We ran G0W0 from r2SCAN on defect chalcopyrite HgGa2S4 in I-4 and found that its calculated G₀W₀ quasiparticle band gap is 3.04 eV. Experimentally, it has a band gap of 2.84 eV (single crystal, photoelectric measurements).

When 2H-PbI2 is calculated with G0W0 from r2SCAN, the calculated G₀W₀ quasiparticle band gap is 3.49 eV. In the lab, it shows a band gap of 2.6 eV (300 K).

We ran G0W0 from r2SCAN on LiNbO3-type ZnSnO3 in R3c and found that its calculated G₀W₀ quasiparticle band gap is 3.57 eV. Experimentally, ZnSnO3 (R3c) has a band gap of 3.4 eV.

We ran G0W0 from r2SCAN on Mo2O4(P2O7) in P2_1/m and found that its calculated G₀W₀ quasiparticle band gap is 4.55 eV.

We ran G0W0 from r2SCAN on PbZnF6 in R-3 and found that its calculated G₀W₀ quasiparticle band gap is 5.16 eV.

We ran G0W0 from r2SCAN on VO2(NO3) in P2_1/m and found that its calculated G₀W₀ quasiparticle band gap is 3.66 eV.

When YBi2O4I in P4/mmm is calculated with G0W0 from r2SCAN, the calculated G₀W₀ quasiparticle band gap is 2.73 eV.

We ran G0W0 from r2SCAN on Tl2Zn3Ga4S12 in I-4 and found that its calculated G₀W₀ quasiparticle band gap is 2.60 eV.

When Li2TiTeO6 in Pnn2 is calculated with G0W0 from r2SCAN, the calculated G₀W₀ quasiparticle band gap is 4.86 eV. Experimentally, it has a band gap of 3.67 eV.

When ilmenite-type TiSnO3 in R-3 is calculated with G0W0 from r2SCAN, the calculated G₀W₀ quasiparticle band gap is 2.53 eV. Measurements on it find a band gap of 1.82 eV (powder, diffuse reflectance).

We ran G0W0 from r2SCAN on defect chalcopyrite ZnGa2Se4 in I-4 and found that its calculated G₀W₀ quasiparticle band gap is 2.93 eV. In experiments on it, the band gap is 2.2 eV (defect chalcopyrite, 298 K, approximate).

When V2MoO8 in Pmmn is calculated with G0W0 from r2SCAN, the calculated G₀W₀ quasiparticle band gap is 2.28 eV.